MS1 predicts that Cs2CuTlF6 in Fm-3m has a maximum site-projected spin moment of 1.127 μB.
r²SCAN+rVV10 predicts that Ti2NbNi3Cu3Al3 in Imm2 has a N(E) within ~0.4 eV of EF of 0.353 states/eV per atom.
GGA-PBEsol gives Ti3Co5 in Cmmm ([001] axis strained by +1%, remaining dimensions unchanged) an average nearest-neighbor distance of 2.438 Å, a minimum distance from Co to its nearest neighbors of 2.396 Å and a longest Co bond length in the first coordination shell of 2.784 Å.
HSE gives Pt2NiAl3 in P-4m2 (external pressure of 4 GPa) a N(E) within ~0.2 eV of EF of 0.342 states/eV per atom.
AM05 gives Li2MnSiSe4 in I-42m a maximum site-projected spin moment of 4.218 μB.
r²SCAN gives ZnAsP in P3m1 a theoretical E_gap of 0.00 eV.
PBEsol+DMFT predicts that Y6CoBiSb in P-6 (biaxially strained by +2% in the (10-10) plane) has a theoretical E_gap of 0.00 eV.
PET-OMAD-S (machine-learned potential) predicts that Mg2Sc2Pd3Pt9 in Cm (ordering with Cm symmetry, 33% of pairs unlike) has a formation enthalpy of -0.78 eV/atom.
evGW@r²SCAN gives C5H3Br2N in Fmm2 a theoretical E_gap of 6.67 eV.
GGA-PBEsol gives YTaN2O in P3221 an average volume per atom of 12.3 Å^3/atom.
GGA-PBEsol gives CdCu8 in I4/mmm (remark: without LO-TO splitting) a highest phonon wavenumber at q = 0 (without LO–TO splitting) of 232 cm^-1.
Experimentally, unstrained Na2CrO4 (Cmcm) has a refractive index of 1.788 (powder, at 589 nm, greatest principal value, grain immersion in white light). GGA-PBEsol predicts that Na2CrO4 in R-3 (under biaxial strain of +1% in the (0001) plane, other dimensions fixed) has a mean clamped-ion dielectric constant of 2.613, an isotropically averaged refractive index n(λ → ∞) of 1.617 and an optical birefringence (extraordinary minus ordinary) of 0.001.
HISS gives Mn2Pt3Au3 in Pmmm a theoretical E_gap of 0.00 eV.
HSE12 predicts that Au2CuSnTe4 in I-42m has a N(E) within ~0.2 eV of EF of 0.395 states/eV per atom.
r²SCAN predicts that GaAlPSb in Pmc21 has a mass density of 4.230 g/cm³, an average nearest-neighbor distance of 2.449 Å, a cell parameter a of 4.091 Å, a lattice parameter b of 7.092 Å, a unit-cell edge length c of 6.749 Å and a mean distance d_avg of the 4 nearest atoms from the P site of 2.404 Å.
MS2 predicts that NaLiB2C2 in P-6m2 (ε_[0001] = +2%, uniaxial) has a hole eff. mass (directional harmonic avg.) of 0.620 mₑ.